orthorhombic TiNbB2 (Amm2), neutral B vacancy defect (v_B) (site 2 of 2), 28-atom supercell; LAK; DOS near EF (about ±0.4 eV): 0.396 states/eV per atom
3C-silicon carbide, substitutional Al impurity at the Si site (Al_Si), 1 in every 27 substituted; HSE06 hybrid DFT (remark: doubtful); net spin magnetisation per cell: 0.249 μ_B; largest atomic spin magnetic moment: 0.022 μ_B
monoclinic ordered AlAs0.5Sb0.5 (Cm); MACE-MPA-0+D3(BJ) (machine-learned potential); isotropic shear modulus μ (Hill approximation): 28.32 GPa; Hill Young's modulus EH: 74.86 GPa; elastic constant C11: 112.5 GPa; elastic constant C12: 48.04 GPa; elastic constant C13: 45.62 GPa; elastic constant C33: 126.5 GPa
chalcopyrite silver gallium selenide, substitutional S impurity at the Se site (S_Se), 1 in every 16 substituted; DFT-LDA (remark: doubtful: it includes the strain energy of another functional's geometry); ΔE_sub: -0.37 eV
hexagonal dipotassium disulfide (P-62m); DFT (PBE); E_form: -0.94 eV per atom; vs expt.: formation enthalpy = -432 kJ/mol for K2S2 (powder, 298.15 K, National Bureau of Standards selected value from evaluated thermochemical measurements)
hexagonal AlHfN2F (P-6m2), (11-20) face, 10.0 Å thick film; DFT (PBE); mean distance to the closest neighbouring atom: 1.868 Å; extent of the slab's atomic coordinates along the surface normal: 11.52 Å; closest atom–atom distance: 1.727 Å
tetragonal In2AlAs3 (I-4m2), (100) face, 4.2 Å thick film; GLLB-SC; calculated min. direct gap: 2.760 eV
ordered InSe0.5S0.5, 2D sheet; HSEsol (remark: doubtful); E_vac − E_VBM: 6.82 eV